Simulation summary

Formula & Space group & System & measured & Functional & Remark & Result \\
\hline
AlB2N2P & I-4m2 & at 10 GPa & - & r²SCAN & - & lowest q = 0 optical phonon frequency ν_opt (minus sign if imaginary) 292.1 cm^-1; directionally averaged lattice thermal conductivity κL at room temperature 98.35 W/m·K; basal-plane (⊥ c) lattice thermal conductivity at room temperature 109.6 W/m·K; directionally averaged lattice thermal conductivity at room temperature without isotope scattering 102.0 W/m·K \\
wurtzite beryllium selenide & - & +4.5% shear strain between [1-100] and [11-20] & - & PET-OMat-S (machine-learned potential) & - & strain energy 5.959 meV atom⁻¹; τ_shear 2.427 GPa \\
BaIrNiCu & R3m & +1.6% biaxial strain in the (0001) plane & - & r²SCAN & - & strain perpendicular to the (0001) plane -0.573 % \\
BiIn4 & P-3m1 & +0.8% uniaxial strain along [1-100] & - & GGA-PBEsol & - & average volume per atom 27 Å³/atom \\
tantalum phosphide & I4_1md & -2.4% uniaxial strain along [110] & unstrained TaP (non-centrosymmetric body-centred tetragonal (NbAs type), I41md): highest zone-centre phonon = 410.9 cm⁻¹ (single crystal, 300 K, polarized micro-Raman) & SG4 & without LO-TO splitting & highest Γ-point phonon frequency 415 cm^-1 \\
strontium yttrium oxide & Fd-3m & - & - & DFT-LDA & doubtful: it includes the strain energy of another functional's geometry & E_f -3.7 eV per atom \\
Ru6WNbSi4 & I4/mmm & - & - & WC & - & density of states N(E) averaged over approximately EF ± 0.4 eV 0.507 states/eV per atom \\
PbGe3 & I-42d & - & - & SCAN & - & density of states N(E) averaged over approximately EF ± 0.4 eV 0.096 states/eV per atom \\
Ti2CSb & R-3m & - & - & r²SCAN & - & average volume per atom 15 Å³/atom \\
LaNa2CsI6 & R3 & - & - & GGA-PBEsol & - & bulk modulus B0 11 GPa \\
BiIrTi6 & Pm-3 & - & - & r²SCAN & - & a-axis lattice constant 5.134 Å; mass density 8.448 g/cc; avg. NN distance rNN 2.521 Å; shortest Ti–neighbor distance in the first coordination shell 2.404 Å; longest Ti–X distance (X = first-shell neighbor) 2.404 Å \\
Ca2SiF8 & C2/m & on the lattice of Sr2SiF8 & - & DD-PBE0 & - & theoretical VBM–CBM gap 12.6 eV \\